Simulation summary

Calculations on hexagonal La₁₀Pb₃Sb₃ (No. 189) with r2SCAN+rVV10 yield a bulk modulus of 50 GPa.
Calculations on monoclinic Ag₄Al₇ (No. 12) with r2SCAN yield a bulk modulus of 100 GPa.
Calculations on hexagonal AsC₂InNb₄ (No. 187) with r2SCAN yield a bulk modulus of 183 GPa.
Calculations on triclinic Cr₈O₄₈RhSc₇Te₈ (No. 2) with r2SCAN+U yield a bulk modulus of 181 GPa.
With r2SCAN+rVV10, we obtain for Rb2TiO3 (Cmce) a bulk modulus of 38 GPa.
With r2SCAN, we obtain for rhombohedral MgZr₂ (No. 166) a bulk modulus of 72 GPa.
Calculations on monoclinic N₂SiSr (No. 14) with r2SCAN+rVV10 yield a bulk modulus of 114 GPa.
With LDA, we obtain for orthorhombic IrNi₃Zr₄ (No. 25) a bulk modulus of 171 GPa.
In experiments on B (Pnnm), the bulk modulus is 227 GPa (gamma-B, orthorhombic, single crystal, single-crystal XRD under pressure). With r2SCAN+rVV10, we obtain for γ-elemental boron a bulk modulus of 229 GPa.
With PBEsol, we obtain for orthorhombic Al₄Y₃ (No. 71) a bulk modulus of 67 GPa.
With r2SCAN, we obtain for trigonal In₂Pd₂Sc (No. 164) a bulk modulus of 107 GPa.
Calculations on MgRuGe (P4/nmm) with r2SCAN yield a bulk modulus of 105 GPa.
With r2SCAN, we obtain for ZnSe2 (P-421m) a bulk modulus of 19 GPa.
With r2SCAN, we obtain for hexagonal GaPtZn₂ (No. 194) a bulk modulus of 134 GPa.
With r2SCAN, we obtain for tetragonal Cd₂GeN₄Si (No. 82) a bulk modulus of 178 GPa.
Calculations on monoclinic Cl₆Li₃Lu (No. 5) with r2SCAN yield a bulk modulus of 20 GPa.